Simulation summary

Calculations on rhombohedral La2NiCuO6 (space group R-3) with PET-OMat-S (machine-learned potential) yield a lowest optical phonon frequency at Γ (imaginary shown as negative) of 81.36 cm^-1.
Calculations on a ruthenium atom occupying an indium lattice site (site 1 of 7) in rhombohedral In7P4As3 (space group R3m) (on 1 of 21 sublattice sites) with PBEsol (remark: doubtful: it relaxed to a cell whose proportions differ from the given one's by over 8%) yield a cell spin magnetic moment of 0.556 μ_B and a largest on-site spin moment of 0.230 μ_B.
Calculations on the (100) surface of BeZnGe2As4 (space group I-4) (8.3 Å film) with HSE06 yield an average nearest-neighbor distance of 2.352 Å, a separation of the film's two opposite outermost atomic planes of 8.576 Å and a shortest interatomic contact of 2.219 Å.
Calculations on Ti3Pd4Sb4 (space group I-42m) with PET-MAD-S 1.6 (machine-learned potential) yield a bulk modulus B0 of 104 GPa.
Calculations on monoclinic Mg4Pt2Ga3 (space group C2/m) with LDA (remark: doubtful: it includes the strain energy of another functional's geometry) yield a formation energy per atom of -0.5 eV atom⁻¹.
With PBEsol, we obtain for neutral iron on the platinum site in tetragonal FeRh2Pt (space group P4/mmm) (periodic cell with 32 atoms) a density of states N(E) averaged over approximately EF ± 0.4 eV of 1.044 states/eV per atom, a spin polarization near the Fermi level of 7.84 %, a cell spin magnetic moment of 33.16 μ_B and a largest on-site spin moment of 3.125 μ_B.
Calculations on the (110) surface of Ca3LaGe2 (space group Pmc21) (12.7 Å film) with PBEsol yield a density of states N(E) averaged over approximately EF ± 0.2 eV of 0.587 states/eV per atom.
With PBEsol+DMFT, we obtain for FeIr4ZnGa2 (space group P4/mmm) a largest persistent d-electron local moment in the paramagnet of 2.918 μ_B and a largest instantaneous d-shell magnetic moment of 3.062 μ_B.
Calculations on 1T-PtS2 with HSE06 yield a calculated largest gap near EF of 0.972 eV and a calculated energy separation between the highest filled and lowest empty states of 0.972 eV. As measured, it has a band gap of 0.95 eV.
With r²SCAN, we obtain for a neutral N vacancy (next to 6 Ta) in Ta3V2CN4 (space group P-6m2) (40-atom cell) an average outward displacement of the defect's nearest neighbors of 0.017 Å and a max. displacement of host atoms of 0.021 Å.
With r²SCAN, we obtain for monoclinic Ga2Al3O8 (space group C2/m) an average distance between Ga and its 4 nearest neighbours of 1.857 Å.
With HSE06, we obtain for triclinic Pt3Cu4Sn (space group P-1) a calculated band-gap energy of 0.0 eV.
Calculations on tetragonal Nb4AlB (space group P4/mcc) with MACE-MPA-0 (machine-learned potential) (remark: without LO-TO splitting) yield a highest Γ-point phonon frequency of 519 cm^-1.
Calculations on the (010) surface of AgCdGaTe3 (space group Cm) (8.9 Å film) with rMS-RPBEl yield an IP of 5.1 eV.
Calculations on hexagonal Nb4SnC2S (space group P-6m2) with PET-OMat-S (machine-learned potential) yield a bulk modulus B0 of 165 GPa.
Calculations on tetragonal Au2Zn2In (101) (space group I4/mmm) (thickness t = 10.7 Å) with HSE06 yield a density of states N(E) averaged over approximately EF ± 0.2 eV of 0.253 states/eV per atom.
Calculations on hexagonal Ni3Al (space group P6_3/mmc) with LDA yield a density of states N(E) averaged over approximately EF ± 0.4 eV of 1.078 states/eV per atom, a spin polarization near the Fermi level of -10.46 % and a largest on-site spin moment of 0.115 μ_B. In experiments on Ni3Al (cubic Cu3Au type (L1_2), Pm-3m), the ordered moment is 0.075 μB (for Ni, magnetisation).
With PBEsol, we obtain for a neutral La vacancy in SrLaPt2P2 (space group P-3m1) (24-atom cell) a density of states N(E) averaged over approximately EF ± 0.4 eV of 0.612 states/eV per atom.
Calculations on La6PS5 (space group C2/m) with r2SCAN+SOC (remark: doubtful: it includes the strain energy of another functional's geometry) yield a formation energy per atom of -2.4 eV atom⁻¹.
Calculations on the (110) surface of MgScZnIn (space group F-43m) (12.0 Å film) with r2SCAN+SOC yield a calculated band-gap energy of 0.0 eV.
With PBEsol, we obtain for trigonal Zr2O (space group P-3m1) a formation energy per atom of -1.8 eV atom⁻¹.
With LDA, we obtain for a barium atom occupying a lanthanum lattice site in cubic Rb2LaOsO6 (space group Fm-3m) (on 1 of 4 sublattice sites) a density of states N(E) averaged over approximately EF ± 0.4 eV of 0.391 states/eV per atom.
With r²SCAN, we obtain for tetragonal Y3Fe2B2N3 (100) (space group I4/mmm) (thickness t = 5.1 Å) (remark: doubtful) an E_vac − EF of 3.3 eV.
With SevenNet-l3i5 (machine-learned potential), we obtain for monoclinic In3Ga3As2Sb4 (space group Cm) an arithmetic mean of the Voigt and Reuss shear moduli of 16.90 GPa, a polycrystalline Young's modulus (Hill) of 44.42 GPa, a polycrystalline Poisson's ratio ν (Hill average) of 0.314 and a Vickers hardness predicted by an empirical model of 2.552 GPa.
With HSE06, we obtain for tetragonal NbRuRhAl (110) (space group P4mm) (thickness t = 6.3 Å) (remark: doubtful: it includes the strain energy of another functional's geometry) a specific surface energy of 2.2 J m⁻².
Calculations on rhombohedral YAgSSe (10-11) (space group R-3m) (thickness t = 11.2 Å) with r²SCAN yield an average nearest-neighbor distance of 2.607 Å, a separation of the film's two opposite outermost atomic planes of 10.81 Å and a shortest interatomic contact of 2.491 Å.
Calculations on La2ScPdO6 (space group C2/m) with HSE06 yield a density of states N(E) averaged over approximately EF ± 0.4 eV of 0.239 states/eV per atom.
Calculations on a zinc atom occupying an indium lattice site (next to 4 As) in orthorhombic In3Ga3As5Sb (space group Pmm2) (on 1 of 6 sublattice sites) with PBEsol+D3 (remark: doubtful: it includes the strain energy of another functional's geometry) yield an energy of substitution of 0.3 eV.
With r²SCAN, we obtain for orthorhombic Mg2GaSbN4 (space group Pmc2_1) a cell volume per atom of 13 Å3/atom.
Calculations on trigonal RbGaPH (11-20) (space group P3m1) (thickness t = 5.9 Å) with LDA (remark: doubtful: it includes the strain energy of another functional's geometry) yield a specific surface energy of 0.6 J m⁻².
With PBEsol, we obtain for the (010) surface of Ca6SeTe5 (space group C2/m) (19.8 Å film) a specific surface energy of 0.7 J m⁻².
Calculations on the (100) surface of W2Mo8Cr (space group C2/m) (7.6 Å film) with MS1 yield a density of states N(E) averaged over approximately EF ± 0.2 eV of 0.914 states/eV per atom.